## BaSrTl2I6 (R3), +4.5% [0001] uniaxial strain
PBE0 results
calculated minimum vertical band gap: 4.821 eV
median photon energy of the optical transitions: 7.379 eV

## La4PdAg3 (Pmm2), (001) in-plane biaxial strain of +0.75%
r2SCAN results
longest La–X distance (X = first-shell neighbor): 3.366 Å
strain perpendicular to the (001) plane: -1.034 %

## Ta (Fd-3m)
MS2 results
average DOS within approximately ±0.2 eV of the Fermi level: 1.101 states/eV per atom

## CdHg3Zn3Te7 (R3m)
r2SCAN results
lattice constant a: 4.502 Å
c lattice constant: 77.63 Å
density: 6.594 g/cm3
average nearest-neighbour interatomic distance: 2.728 Å

## LaYAl2O6 (Pmma), Pmma ordering, 67% unlike pairs
r2SCAN results
energy relative to the ordered Imm2 structure: 3.309 meV atom⁻¹

## AlN (Fm-3m), +1.5% uniaxial strain along [001], other dimensions held
HSE06 results
calculated band-gap energy: 5.80 eV
lab value: unstrained AlN (wurtzite, P63mc): band gap 6.2 eV (298 K)

## SiGe4 (R-3m), at 1.5 GPa
evGW0@r2SCAN results
calculated minimum vertical band gap: 1.160 eV
lab value: Si0.2Ge0.8 (hexagonal (lonsdaleite, 2H) random alloy, P63/mmc): band gap 0.57 eV (nanostructure, 4 K, photoluminescence)

## Ir7Ge3Si (P-6m2)
PBEsol results
remark: doubtful: it relaxed to a cell whose proportions differ from the given one's by over 8%
formation energy per atom: -0.07 eV/atom

## Ba2TlNbO6 (R-3), -0.8% uniaxial strain along [0001]
MACE-MPA-0 (machine-learned potential) results
total energy per atom referenced to zero strain: 0.422 meV atom⁻¹
uniaxial stress (tension positive): -1.079 GPa

## RuCo3Ni4Ge4 (P3m1)
PBEsol results
V/N: 11.6 Å^3/atom

## SrSnO3 (Imma), 10 GPa
HSE06 results
calculated band-gap energy: 4.18 eV
lab value: SrSnO3 (Pnma) at ambient pressure: band gap 3.88 eV (powder, optical absorption edge)

## HfZr3S4Se4 (P3m1)
r2SCAN+D3(BJ) results
lattice constant a: 7.431 Å
c lattice constant: 6.017 Å
density: 5.173 g/cm3
average nearest-neighbour interatomic distance: 2.588 Å

## CoNiAgCu (Pmm2)
MACE-MPA-0 (machine-learned potential) results
lowest zone-center optical phonon frequency (negative if imaginary): 91.90 cm^-1

## CuSiO3 (Pmma), -2.4% biaxial strain in the (001) plane
HSE06+D3(BJ) results
remark: not the ground state
calculated band-gap energy: 3.72 eV
lab value: unstrained CuSiO3 (dehydrated dioptase, R-3): band gap 3.52 eV (powder, 300 K, UV-VIS reflectance)

## Ta2TiWCo8 (P-4m2), at 4 GPa
N12 results
reflectivity R(λ = 589 nm): 60.22 %
RI at 589 nm: 3.028
k at 589 nm: 3.772
RI at 193 nm: 0.915
k at 193 nm: 2.469

## YTi2BiO6 (I4mm)
r2SCAN results
density: 5.189 g/cm3
average nearest-neighbour interatomic distance: 1.987 Å
lattice constant a: 3.941 Å
c lattice constant: 20.18 Å
average nearest-neighbor distance at the 5-coordinate Y site: 2.179 Å

## Pb8S5Se3 (C2/m), C2/m ordering, 38% unlike pairs
HSE06 results
remark: doubtful: it includes the strain energy of another functional's geometry
E_rel (reference: Cm ordering, 42% unlike pairs): -0.755 meV atom⁻¹

## CdZn3Se3Te (R3m)
evGW0@r2SCAN results
calculated minimum vertical band gap: 1.910 eV

## Ca2PdAu3In2 (P3m1), 4 GPa
LDA results
average DOS within approximately ±0.2 eV of the Fermi level: 0.456 states/eV per atom

## Ca2ScAgS4 (P2/m)
PBEsol results
remark: doubtful
electron band mass: 0.54 m_0

## Ti2Ru7 (Fmmm), +1.5% [001] uniaxial strain
r2SCAN results
lattice constant a: 4.636 Å
unit-cell parameter b: 8.972 Å
c lattice constant: 12.65 Å
density: 10.14 g/cm3
average nearest-neighbour interatomic distance: 2.511 Å
minimum first-shell distance around Ti: 2.766 Å

## Na3TeF (Pm-3m), (001) plane strained biaxially by +1.5%, remaining dimensions unchanged
HSE06 results
calculated minimum vertical band gap: 3.194 eV
direction-averaged hole mass mh (harmonic mean): 0.769 m_0
total energy per atom referenced to zero strain: 2.052 meV atom⁻¹
mean in-plane stress σ∥ (positive = tensile): 1.069 GPa

## Ga8TeSe4S3 (P3m1), 4 GPa
HSE06+D3 results
ΔV/V: -10.41 %

## Nb6GaSn (Pm-3), in the unit cell of Nb6AlGa
LDA results
calculated band-gap energy: 0.00 eV

## K2AcBiS4 (P2/m), in the unit cell of K2AcBiSe4
PBEsol results
electron band mass: 0.35 m_0

## BaPb3 (R-3m), -0.8% biaxial strain in the (0001) plane
PBEsol results
average DOS within approximately ±0.4 eV of the Fermi level: 0.484 states/eV per atom
total energy per atom referenced to zero strain: 1.023 meV atom⁻¹
mean in-plane stress σ∥ (positive = tensile): -0.572 GPa

## Ag2Sn (Cmcm), in the unit cell of Ag2Al
PBEsol results
bulk modulus B0: 210 GPa

## Cr2Se2ClI (Pmm2), (001) in-plane biaxial strain of +3%
r2SCAN+rVV10 results
maximum site-projected spin moment: 3.197 μB
total energy per atom referenced to zero strain: 15.94 meV atom⁻¹
mean in-plane stress σ∥ (positive = tensile): 3.406 GPa

## Ba2BiNbO6 (P-1)
SevenNet-0 (machine-learned potential) results
formation energy per atom: -2.47 eV/atom

## LaCsSeTe (R3m)
BLYP results
direction-averaged hole mass mh (harmonic mean): 0.665 m_0
Voigt–Reuss–Hill shear modulus: 13.86 GPa
Hill Young's modulus EH: 34.84 GPa
C11: 45.72 GPa
C12: 14.01 GPa

## C4H9NO4S (Pc)
RS-DDH results
calculated band-gap energy: 7.53 eV

## Hf2SiGeO8 (I-4m2)
r2SCAN results
C33: 485.6 GPa
C44: 105.0 GPa
VRH Poisson's ratio: 0.302
polycrystalline longitudinal sound velocity: 7.180 km/s
polycrystalline shear wave velocity: 3.822 km/s
elastic Debye temperature θD: 569.8 K